{"formula": "ZrVSbO₇", "sg": "No. 9", "xc": "r²SCAN+rVV10", "volume [Å³ per atom]": 12}
{"formula": "RuPSe", "sg": "No. 14", "xc": "r²SCAN+rVV10", "volume [Å³ per atom]": 16}
{"formula": "Co2Sn2Ge", "sg": "P-3m1", "xc": "r2SCAN", "volume [Å³ per atom]": 17}
{"formula": "Sr₂MoO₄", "sg": "No. 14", "xc": "r²SCAN+U", "volume [Å³ per atom]": 14}
{"formula": "RhZrSbSe₅", "sg": "No. 62", "xc": "r²SCAN+rVV10", "volume [Å³ per atom]": 25}
{"formula": "ScMnSi", "sg": "Pnma", "xc": "r2SCAN", "volume [Å³ per atom]": 17}
{"formula": "La(TeO2)(SO4)", "sg": "P-421m", "xc": "r²SCAN+rVV10", "volume [Å³ per atom]": 15}
{"formula": "SnSi₆", "sg": "No. 194", "xc": "r2SCAN", "volume [Å³ per atom]": 21}
{"formula": "AuNbSe₄", "sg": "No. 2", "xc": "r²SCAN+rVV10", "volume [Å³ per atom]": 22}
{"formula": "MnCu₄C₂S₂", "sg": "No. 1", "xc": "r²SCAN+rVV10", "volume [Å³ per atom]": 14}
{"formula": "magnesite (MgCO₃)", "xc": "r²SCAN+U", "volume [Å³ per atom]": 9, "measured": "volume = 9.29 Å³/atom (diffraction)"}
{"formula": "Ag3ZnO2", "sg": "P31m", "xc": "r2SCAN", "volume [Å³ per atom]": 14}
{"formula": "Pb₂RuO₄", "sg": "No. 135", "xc": "r2SCAN", "volume [Å³ per atom]": 17}
{"formula": "La₂HfO₄", "sg": "No. 166", "xc": "r2SCAN", "volume [Å³ per atom]": 17}
{"formula": "Nb₄VCo₃N", "sg": "No. 166", "xc": "PBEsol", "volume [Å³ per atom]": 13}
{"formula": "Ca₂B₆O₁₁", "sg": "No. 100", "xc": "r2SCAN", "volume [Å³ per atom]": 9}
{"formula": "rhombohedral HgTiO₃", "sg": "No. 161", "xc": "r²SCANh", "volume [Å³ per atom]": 11}
{"formula": "Y₂RuO₆", "sg": "No. 19", "xc": "r2SCAN", "volume [Å³ per atom]": 13}
{"formula": "ordered Sc₀.₂₅Ga₀.₇₅N", "sg": "No. 31", "xc": "r2SCAN", "volume [Å³ per atom]": 11}
{"formula": "RhSiSe₃Cl", "sg": "No. 8", "xc": "r²SCAN+rVV10", "volume [Å³ per atom]": 24}
{"formula": "Ba₂Cu₅O₁₀", "sg": "No. 10", "xc": "r2SCAN", "volume [Å³ per atom]": 16}
{"formula": "V3O5", "sg": "P21/c", "xc": "r²SCAN+U", "volume [Å³ per atom]": 11, "measured": "volume = 10.41 Å³/atom (diffraction)"}
{"formula": "InTiF4", "sg": "P21", "xc": "r²SCAN+U", "volume [Å³ per atom]": 18}
{"formula": "ZnTiN2", "sg": "Cc", "xc": "r2SCAN", "volume [Å³ per atom]": 12}